DFT results

Ga$_{5}$CuY (space group P4/mmm, #123)
functional: MS2
average volume per atom: 17.6 A^3/atom

NbHfSi$_{2}$C$_{4}$ (space group P3m1, #156)
functional: MACE-MPA-0 (machine-learned potential)
average volume per atom: 13.0 A^3/atom

cubic ReO3 (space group Pm-3m), +1% uniaxial strain along [111]
functional: MACE-MPA-0 (machine-learned potential)
average volume per atom: 13.7 A^3/atom
measured: unstrained ReO3 (Pm-3m): volume 13.02 Å³/atom (diffraction)

Na$_{3}$H$_{2}$F (space group I4/mmm, #139)
functional: PET-MAD-S 1.6 (machine-learned potential)
average volume per atom: 12.9 A^3/atom

TiZnCuAgSe$_{4}$ (space group I$\bar{4}$, #82)
functional: PET-OMat-S (machine-learned potential)
average volume per atom: 24.1 A^3/atom

rhombohedral Al3CuNbTa (space group R3m), uniaxial strain ∥ [1-100]: +1%
functional: HSE06
average volume per atom: 15.0 A^3/atom

La3YSc4S12 (space group Pm)
functional: MACE-MPA-0 (machine-learned potential)
average volume per atom: 22.5 A^3/atom

Na2Li2BaP2 (space group R-3m)
functional: r²SCAN+D3(BJ)-ATM
average volume per atom: 21.9 A^3/atom